DFT results

crystal  space group  case  functional  remark  result  experiment
LuPtSn  P6̄2m, #189  ε_biax = +2% in the (0001) plane  r2SCAN  -  N(E) within ~0.2 eV of EF 0.324 states/eV per atom; energy difference ΔE with respect to the unstrained lattice 7.883 meV atom⁻¹; mean biaxial stress (tension positive) 2.072 GPa  -
wurtzite-derived zinc silicon nitride  -  -  r2SCAN+rVV10  -  hole effective mass mh* harmonically averaged over directions 1.167 m_0  -
Pt₂PdNiGe₄  Pm, #6  at 3 GPa  PBE  -  length of lattice vector a 5.657 Å; b-axis lattice constant 3.633 Å; c-axis lattice parameter 6.110 Å; density ρ 11.19 g/cm3; nearest-neighbor distance averaged over all atoms 2.456 Å; distance from germanium to the closest atom in its first coordination shell 2.427 Å  -
CsPbBr₂I  Amm2, #38  -  PET-OMAD-S+D3(BJ) (machine-learned potential)  -  V/N 41.6 Å3/atom  -
Fe₂Sb  P4/nmm, #129  lattice fixed to that of Fe₂As  WC  -  magnetic moment 1.04 Bohr magnetons per atom  -
Ge₂As₂Te₅  P3̄m1, #164  +1% strain applied along the [112̄0] axis  rev-vdW-DF2  -  length of lattice vector a 4.158 Å; c-axis lattice parameter 16.56 Å; density ρ 6.211 g/cm3; nearest-neighbor distance averaged over all atoms 2.915 Å; distance from germanium to the closest atom in its first coordination shell 2.954 Å; largest Ge–ligand distance in the first coordination shell 2.991 Å  unstrained Ge2As2Te5 (trigonal, P-3m1): a = 4.084, c = 17.01 Å, density = 6.3 g/cm³ (X-ray density)
ordered PdSe₁.₅S₀.₅  P2₁, #4  +1.5% equibiaxial strain in (001), other strain components zero  rev-vdW-DF2  -  nearest-neighbor distance averaged over all atoms 2.385 Å; distance from selenium to the closest atom in its first coordination shell 2.281 Å; largest Se–ligand distance in the first coordination shell 2.526 Å  -
Ga₇P₄As₂Sb  Cm, #8  -  PBE+D3(BJ)  doubtful  hole effective mass mh* harmonically averaged over directions 0.152 m_0  -
YAlSi₂O₇  C2, #5  -  MACE-MPA-0 (machine-learned potential)  -  V/N 11.3 Å3/atom  -
InBr (indium(I) bromide)  Cmcm, #63  -1% strain applied along the [100] axis  rev-vdW-DF2  -  length of lattice vector a 4.464 Å; b-axis lattice constant 12.35 Å; c-axis lattice parameter 4.659 Å; density ρ 5.035 g/cm3; nearest-neighbor distance averaged over all atoms 3.037 Å; distance from indium to the closest atom in its first coordination shell 3.037 Å  InBr (Cmcm): a = 4.46, b = 12.39, c = 4.73 Å (diffraction, on the paper's own axes); unstrained InBr (orthorhombic, Cmcm): density = 4.96 g/cm³ (298 K)
PtNi2GaAl2  Cmmm  -  PET-OMat-S (machine-learned potential)  without LO-TO splitting  highest-frequency Γ mode without LO–TO splitting 344 cm^-1  -
HfWN₂  P4/mmm, #123  -  SevenNet-l3i5 (machine-learned potential)  -  V/N 11.1 Å3/atom  -
SeO₂ (selenium dioxide)  Pmc2₁, #26  -  HSE06@PBE  -  theoretical E_gap 4.96 eV  -
YMnFe2Al9  C2/m  -  PBE  -  length of lattice vector a 5.059 Å; b-axis lattice constant 12.58 Å; c-axis lattice parameter 6.700 Å; angle between the a and c axes of the conventional cell 111.7 deg  -
LaLuAl2O6  P-3m1  at 3 GPa  PBEsol  -  V/N 12.1 Å3/atom  -
Ag₃CuCl₂Br₂  R3̄m, #166  -  GFN1-xTB (tight binding)  -  V/N 21.8 Å3/atom  -